DFT results

Task: estimate the MACE-MPA-0 (machine-learned potential) result for In5Al2Sb7 (space group R3m) (remark: without LO-TO splitting).
Answer: maximum zone-center phonon frequency (no LO-TO splitting) 285 cm^-1

Q: What does HSE06@PBE give for wurtzite gallium phosphide (space group #186) (+1.2% shear strain between [11-20] and [0001])?
A: The calculated minimum direct band gap is 2.025 eV.
Experimentally, GaP (P63mc) has a band gap of 2.19 eV (nanostructure, film, 10 K, photoluminescence excitation).

Q: What does r2SCAN meta-GGA give for ordered Mg₀.₇₅Zn₀.₂₅O (space group #10)?
A: The volume is 9.4 Å3/atom.

Task: estimate the DFT (PBE) result for Zn₂Mg₂Se₃Te (space group #156) (on the lattice of Mg2Cd2Se3Te).
Answer: electron effective mass 0.11 m_e

Q: What does r2SCAN meta-GGA give for ZrSi₃O₈ (space group #143)?
A: The volume is 18.4 Å3/atom.

Q: What does DFT (PBE) give for AlInTi₄C₂ (space group #187) (-3% biaxial strain in the (0001) plane)?
A: The volume is 13.9 Å3/atom.

Q: What does DFT (PBE) give for a sheet of BiScSe₂Te (remark: without LO-TO splitting)?
A: The maximum zone-center phonon frequency (no LO-TO splitting) is 245 cm^-1.

Q: What does PW91 give for InCd (space group #187)?
A: The electronic DOS in a window of about ±0.2 eV centered on the Fermi energy is 0.447 states/eV per atom.

Task: estimate the DFT (PBE) result for Al₈Cu₃Co (space group #5) (+1.5% biaxial strain in the (001) plane).
Answer: electronic DOS in a window of about ±0.4 eV centered on the Fermi energy 0.397 states/eV per atom

Task: estimate the SevenNet-0 (machine-learned potential) result for TiZrCa₂O₆ (space group #99) (remark: doubtful: it relaxed to a cell whose proportions differ from the given one's by over 8%).
Answer: volume 14.2 Å3/atom

Q: What does DFT (PBE) give for Al₂Ga₂Bi₂S₉ (space group #55)?
A: The directionally averaged hole effective mass (harmonic mean) is 1.940 m_e.

Q: What does DFT-LDA give for Ga₆La (space group #221)?
A: The minimum optical phonon frequency ω_min at the Γ point (imaginary modes negative) is -78.57 cm^-1.